Simulation summary

Formula; Symmetry; System; Theory; Volume [Å³ per atom]; measured
LaPdBi2; No. 129; -; r2SCAN meta-GGA; 27.6; -
CaZn2SnSi; No. 119; -; GAM; 20.9; -
chalcopyrite MgSiN2; No. 122; ε_biax = +2% in the (001) plane; r2SCAN meta-GGA; 10.6; -
IrRhZnAl; No. 216; -; DFT-LDA; 13.0; -
AgGaSTe; I212121; -; r2SCAN meta-GGA; 25.7; -
Mg2CdZnO4; No. 115; under an applied pressure of 8 GPa; vdW-DF3-opt2; 12.3; -
Ca3SiO; No. 74; uniaxial strain ∥ [010]: -2.4%; HSE06 hybrid DFT; 20.5; unstrained Ca3SiO (Pnma): volume = 20.98 Å³/atom (diffraction)
Zr4Ti3NbGe4; No. 121; -; GGA-PBEsol; 17.8; -
Rb3Ag3Sb2; No. 166; -; PET-MAD-S 1.6 (machine-learned potential); 34.0; -
Sr2CaZr3N6; No. 12; -; GGA-PBEsol; 13.9; -
Ga2TeSSe; No. 9; -; PET-OMat-S (machine-learned potential); 30.2; -
Ti6Al2C; No. 189; -; DFT-LDA; 14.3; -
Na2PbCdCl6; R3; -; SevenNet-l3i5 (machine-learned potential); 27.8; -
Zr3SnO8; No. 71; -; r2SCAN meta-GGA; 12.7; -
BaO4Br2; Ccce; -; r2SCAN meta-GGA; 19.3; -
LaPt2Al; R-3m; -; HSE12s; 20.8; -